First-principles data

## LiNiN [Pmc21]
r²SCAN results
volume: 12.7 A^3/atom

## tetragonal V-Ru-Pt compound V2Ru3Pt [#141]
r²SCAN results
volume: 13.7 A^3/atom

## tetragonal yttrium ruthenium iridium carbide YRu2IrC [#123]
r²SCAN results
volume: 14.3 A^3/atom

## CeCdPa2O8 [I-4m2]
r²SCAN results
volume: 13.1 A^3/atom

## tetragonal Ti-Mo-Pd compound Ti4MoPd3 [#123]
r²SCAN results
volume: 15.7 A^3/atom

## orthorhombic V-Mn-Fe compound V6Mn5Fe [#71]
r²SCAN results
volume: 13.3 A^3/atom

## ScPd6Te [P4/mmm]
r²SCAN results
volume: 16.2 A^3/atom

## rhombohedral chromium zirconium titanium sulfide CrZrTi2S6 [#146]
r²SCAN results
volume: 18.8 A^3/atom

## rhombohedral Mg-Ag-Ga compound MgAg6Ga8 [#148]
r²SCAN results
volume: 18.0 A^3/atom

## face-centered cubic gadolinium metal
r²SCAN results
volume: 34.8 A^3/atom
measured: Gd (P63/mmc): volume = 33.05 Å³/atom (106 K, diffraction)

## monoclinic manganese vanadium oxide Mn2V4O9 [#15]
r2SCAN+U results
volume: 10.3 A^3/atom

## cubic magnesium scandium telluride MgSc6Te8 [#225]
r2SCAN+rVV10 results
volume: 26.6 A^3/atom

## hexagonal Au-In compound Au2In3 [#194]
r²SCAN results
volume: 23.2 A^3/atom

## monoclinic Hf-Au-Ga compound Hf3AuGa3 [#12]
r²SCAN results
volume: 18.3 A^3/atom

## monoclinic barium rhodium bromide Ba5RhBr5 [#12]
r2SCAN+rVV10 results
volume: 40.2 A^3/atom

## Zr6AuBi2 [P-62m]
r²SCAN results
volume: 23.1 A^3/atom